Simulation summary

Formula	Space group	Case	Method	Calculated band gap [eV]	expt.
BaCaS2	R-3m	-	r2SCAN meta-GGA	2.40	-
MgMn2Te3	Cmc21	-	HSE06 hybrid DFT	3.22	-
NiFeAl₂S₅	No. 194	-	r2SCAN+rVV10	0.00	-
ZnMo₂O₇	No. 5	-	HSE06 hybrid DFT	3.46	-
Li₉Ca₂AlNF₁₃	No. 107	-	HSE06 hybrid DFT	4.01	-
ZrWO5	P-1	-	r2SCAN+rVV10	2.58	-
cubic CsGeI3	Pm-3m	-	HSE06 hybrid DFT	0.86	CsGeI3 (phase not stated): band gap = 1.6 eV (298 K, direct, p-type, approximate)
CaIn₂As₂	No. 166	-	r2SCAN+rVV10	0.30	-
YCo₂ScO₆	No. 157	-	HSE06 hybrid DFT	1.84	-
Cs9In5Si7O26	P1	-	r2SCANh	2.80	-
ScNiPt	No. 62	-	r2SCAN meta-GGA	0.00	-
MnTe	F-43m	-	HSE06 hybrid DFT	2.79	MnTe (zincblende, F-43m): band gap = 3.2 eV (film)
Be₄Ga₂Ge₃SiN₁₀	No. 5	-	r2SCANh	4.45	-
BaMgSn₂Se₆	No. 56	ISPIN = 1	r2SCAN meta-GGA	1.70	-
Sr2ZnSeO6	R-3	-	r2SCAN meta-GGA	1.04	-
Na₃Cu₄O₈	No. 12	-	r2SCAN meta-GGA	0.00	-
TiO	No. 189	-	r2SCAN meta-GGA	0.00	-
Y₂Fe₂GaGe₂Si	No. 1	ISPIN = 1	r2SCAN meta-GGA	0.00	-
CoAu₂Te₅	No. 15	-	r2SCAN+rVV10	0.00	-
CaSnN₂	No. 166	-	r2SCAN+rVV10	2.20	band gap = 2.3 eV (UV-vis diffuse reflectance)
La₄Fe₆O₁₅	No. 8	-	HSE06 hybrid DFT	3.40	-
K₁₈BiP₅	No. 8	-	HSE06 hybrid DFT	0.71	-
La₂YRhO₆	No. 4	-	r2SCAN meta-GGA	1.74	-
Ca2FeMoO6	P-1	-	r2SCAN+U	0.30	-